First-principles data

formula  space group  case  method  atomic volume [A^3/atom]  measured
CoPS  Pca21, #29  -  DFT (PBEsol)  12.7  -
PtNi5Al6  Cmmm, #65  -  EAM (force field)  13.4  -
In5AlP3Sb3  P3m1, #156  -  MACE-MPA-0 (machine-learned potential)  29.8  -
MgHgZn3S5  Imm2, #44  -  DFT (PBEsol)  21.0  -
AlPd6Te  P4/mmm, #123  -  hybrid DFT (HSE06)  15.5  -
1T-WS2  -  -  vdW-DF2  20.3  WS2 (R3m): volume 17.74 Å³/atom (diffraction)
Ga6NP4As  P3m1  at 7.5 GPa  DFT (r2SCAN)  17.8  -
LaY3Ag2  P4/mmm, #123  uniaxial strain ∥ [110]: +2.4%  DFT (PBEsol)  26.5  -
BeZnGe2N4  Aem2  -  PET-OMAD-S (machine-learned potential)  10.3  -
body-centered cubic Sr  -  ε_biax = -0.75% in the (111) plane  PET-OMAD-S (machine-learned potential)  50.3  unstrained Sr (Fm-3m): volume 56.32 Å³/atom (diffraction)
MgZrN2  P3m1, #156  -  DFT (r2SCAN)  12.7  -
C10H4Cl2N2S  P-1, #2  at a pressure of 3 GPa  rVV10  10.9  C10H4Cl2N2S (P-1) at ambient pressure: volume 13.25 Å³/atom (299 K, diffraction)